DFT (r2SCAN) run on UNi2 (space group P63/mmc) finished: volume = 14.3 Å³/atom; vs measured: volume 14.69 Å³/atom (diffraction)
r²SCAN+D4 run on Tm3N2 (space group P-3m1, no. 164) finished: volume = 16.9 Å³/atom
r²SCAN+rVV10 run on thallium bismuth selenide (space group R-3m, no. 166) finished: volume = 29.5 Å³/atom
RPBE run on Ni2YP2 (space group I4/mmm, no. 139), (103) slab finished: adsorption energy of H by RPBE = 0.17 eV, adsorption energy of N by RPBE = -0.21 eV, adsorption energy of H less that of N by RPBE = 0.387 eV